Calculated properties

According to r²SCAN, Cu2Ga2Se3S in C2, no. 5 has a bulk modulus of 74 GPa. According to HSE, ZrNbRu in I4mm has a Debye temperature from elastic wave velocities of 425.7 K. According to r²SCAN, ZrSn2S3Se3 in P3m1 (remark: doubtful: it includes the strain energy of another functional's geometry) has a formation energy of -0.88 eV atom⁻¹. At the WC level, Nb2PbC in P6_3/mmc, no. 194 (remark: doubtful: it includes the strain energy of another functional's geometry) shows a formation energy of -0.37 eV atom⁻¹. According to GFN1-xTB (tight binding), GaAlAs2 in P2/m, no. 10 has a cell volume per atom of 24.4 A^3/atom. At the optPBE-vdW level, Sn3Si2 in R3m shows a cell volume per atom of 29.9 A^3/atom. At the GGA-PBEsol level, CsKAuP in P2_1/m, no. 11 (at 1 GPa) shows a cell volume per atom of 29.2 A^3/atom. At the GGA-PBEsol level, Y2ScRh3 in P4/mmm, no. 123 shows a formation energy of -0.85 eV atom⁻¹. At the HSE level, In4SnGeS2 in I-4, no. 82 shows a cell volume per atom of 29.5 A^3/atom. According to GGA-PBEsol, NaLuPoTe in R-3m, no. 166 (2 + 2 superlattice) has a conduction-band effective mass of 0.42 m₀. According to PET-OMat-S (machine-learned potential), Ni2In in Fd-3m, no. 227 has a cell volume per atom of 14.0 A^3/atom. As measured, Ni2In (P63/mmc) has a volume of 13.56 Å³/atom (diffraction). At the GGA-PBEsol level, Hf2PtAu in Cmmm, no. 65 (remark: doubtful: it relaxed to a cell whose proportions differ from the given one's by over 8%) shows a density of electronic states g(E) within roughly 0.2 eV on either side of the Fermi level of 0.865 states/eV per atom, an avg. Fermi velocity vF of 4.660 10⁵ m/s, a Hill-averaged shear modulus GH of 25.16 GPa, a VRH Young's modulus of 72.07 GPa, a direction-averaged Drude plasma frequency of 5.836 eV and a basal-plane Drude plasma energy ħω_p of 5.704 eV. According to PET-MAD-S 1.6 (machine-learned potential), InBN2 in P-4m2, no. 115 (remark: without LO-TO splitting) has an ω_max(Γ) of 905 cm⁻¹. At the GGA-PBEsol level, Mg2Hg2ZnTe5 in R3m, no. 160 shows a hole effective mass mh* harmonically averaged over directions of 0.094 m₀, a Hill-averaged shear modulus GH of 13.80 GPa, a VRH Young's modulus of 37.17 GPa, an elastic constant C11 of 63.34 GPa and an elastic constant C12 of 31.48 GPa. According to HSE, Li4CuNBrCl in Imm2 (+1% biaxial strain in the (010) plane, other dimensions held) has a theoretical electronic band gap of 2.45 eV. According to PET-OMAD-S (machine-learned potential), YScAs2 in R-3m, no. 166 has a Hill-averaged shear modulus GH of 51.62 GPa, a VRH Young's modulus of 128.5 GPa, an elastic constant C11 of 148.6 GPa, an elastic constant C12 of 45.58 GPa, an elastic constant C13 of 58.28 GPa and an elastic constant C33 of 133.7 GPa.